We ran HSE on C8H12N2O6 (space group P2_1/c, no. 14) and found that its theoretical direct band gap is 5.13 eV and its theoretical band gap in the presence of spin-orbit coupling is 5.13 eV. When Tl2MnZr2Te6 (space group C2/m, no. 12) is calculated with r²SCAN+rVV10, the theoretical direct band gap is 0.47 eV and the theoretical band gap in the presence of spin-orbit coupling is 0.21 eV. We ran HSE on EuBi3O4Br4 (space group P4mm, no. 99) and found that its theoretical direct band gap is 1.54 eV. We ran HSE on LiTi2O4 (space group C2/m) and found that its theoretical direct band gap is 1.51 eV. We ran HSE on YbP5O14 (space group C2/c) and found that its theoretical direct band gap is 5.02 eV. When orthorhombic LaGaO3 (space group Pnma) is calculated with HSE, the theoretical direct band gap is 5.51 eV and the theoretical band gap in the presence of spin-orbit coupling is 5.42 eV. Measurements on it find a band gap of 4.4 eV (orthorhombic perovskite) and a band gap of 4.4 eV. We ran GW (G0W0 from r²SCAN) on Mo3Se4S2 (space group P3m1, no. 156) and found that its theoretical direct band gap is 1.05 eV, its QP renormalization factor Z_VBM is 0.74, its quasiparticle residue at the bottom of the conduction band is 0.73, its theoretical band gap in the presence of spin-orbit coupling is 0.91 eV and its theoretical Eg^dir (with SOC) is 0.98 eV. We ran HSE on ZnV3O(PO4)3 (space group P21) and found that its theoretical direct band gap is 2.32 eV. We ran HSE on C10H18O4S2 (space group P21/c) and found that its theoretical direct band gap is 5.94 eV and its theoretical band gap in the presence of spin-orbit coupling is 5.91 eV. When C12H10Cl2N2 (space group P2_1/c, no. 14) is calculated with HSE, the theoretical direct band gap is 4.03 eV and the theoretical band gap in the presence of spin-orbit coupling is 4.03 eV. We ran r²SCAN+U on Fr2PuO3 (space group Cmc21) and found that its theoretical direct band gap is 1.88 eV and its theoretical band gap in the presence of spin-orbit coupling is 1.92 eV. We ran HSE on BaB2S4 (space group R-3, no. 148) and found that its theoretical direct band gap is 3.92 eV and its theoretical band gap in the presence of spin-orbit coupling is 3.88 eV. We ran r²SCAN+rVV10 on Cs2NaAlBi2 (space group Ibam) and found that its theoretical direct band gap is 1.12 eV and its theoretical band gap in the presence of spin-orbit coupling is 0.54 eV. We ran r²SCAN+rVV10 on C4H6Ag2F6O7S2 (space group P-1, no. 2) and found that its theoretical direct band gap is 3.44 eV. We ran HSE on HgS (mercury sulfide) (space group Pmn2_1, no. 31) and found that its theoretical direct band gap is 1.47 eV, its theoretical band gap in the presence of spin-orbit coupling is 1.29 eV and its theoretical Eg^dir (with SOC) is 1.48 eV. In the lab, HgS (P3121) shows a band gap of 2.1 eV (red form). In the lab, HgS (red HgS, P3121) shows a band gap of 2.1 eV. We ran HSE on spinel Y2CdSe4 (space group Fd-3m, no. 227) and found that its theoretical direct band gap is 1.48 eV, its theoretical band gap in the presence of spin-orbit coupling is 1.33 eV and its theoretical Eg^dir (with SOC) is 1.33 eV. We ran HSE on Cs2Mn3S4 (space group C222, no. 21) and found that its theoretical direct band gap is 3.38 eV. When Tl2Ca3O6 (space group Pbam, no. 55) is calculated with HSE, the theoretical direct band gap is 1.80 eV, the theoretical band gap in the presence of spin-orbit coupling is 1.79 eV and the theoretical Eg^dir (with SOC) is 1.79 eV. We ran GW (G0W0 from r²SCAN) on K2Au2P2Se6 (space group C2/m, no. 12) and found that its theoretical direct band gap is 2.29 eV, its QP renormalization factor Z_VBM is 0.77, its quasiparticle residue at the bottom of the conduction band is 0.79, its theoretical band gap in the presence of spin-orbit coupling is 2.16 eV and its theoretical Eg^dir (with SOC) is 2.27 eV. In the lab, it shows a band gap of 1.93 eV (powder, 295 K, diffuse reflectance absorption edge). When Ba2Mg(BO3)2 (space group R-3m, no. 166) is calculated with HSE, the theoretical direct band gap is 6.61 eV and the theoretical band gap in the presence of spin-orbit coupling is 6.61 eV. When KWCl6 (potassium hexachlorotungstate(V)) (space group C2/c, no. 15) is calculated with HSE, the theoretical direct band gap is 1.38 eV. When KMnSe2 (space group P-1) is calculated with r²SCAN+rVV10, the theoretical direct band gap is 0.54 eV. When Ni9O10 (space group P-1, no. 2) is calculated with HSE, the theoretical direct band gap is 2.00 eV. When NaPbF3 (space group R3c, no. 161) is calculated with HSE, the theoretical direct band gap is 5.78 eV, the theoretical band gap in the presence of spin-orbit coupling is 5.39 eV and the theoretical Eg^dir (with SOC) is 5.44 eV. When Rb2MoS4 (rubidium tetrathiomolybdate) (space group Pnma, no. 62) is calculated with r²SCAN+rVV10, the theoretical direct band gap is 1.73 eV. We ran HSE on PbTi3O7 (space group P21/m) and found that its theoretical direct band gap is 3.68 eV, its theoretical band gap in the presence of spin-orbit coupling is 3.33 eV and its theoretical Eg^dir (with SOC) is 3.69 eV. We ran r²SCAN on K2La2O(BO3)2 (space group P2_1/c, no. 14) and found that its theoretical direct band gap is 4.79 eV. When AgBS2O8 (space group P4/ncc) is calculated with r²SCAN, the theoretical direct band gap is 4.26 eV. When Ca2Mg2As3 (space group C2/m, no. 12) is calculated with HSE, the theoretical direct band gap is 1.16 eV and the theoretical band gap in the presence of spin-orbit coupling is 1.03 eV. We ran HSE on Li2GeSe3 (space group Cc) and found that its theoretical direct band gap is 2.21 eV and its theoretical band gap in the presence of spin-orbit coupling is 2.15 eV. When Sr2ScMoO6 (space group C2/m, no. 12) is calculated with HSE, the theoretical direct band gap is 1.32 eV. We ran HSE on Pb3O(BO3)F (space group Pbcm, no. 57) and found that its theoretical direct band gap is 3.15 eV, its theoretical band gap in the presence of spin-orbit coupling is 3.03 eV and its theoretical Eg^dir (with SOC) is 3.03 eV.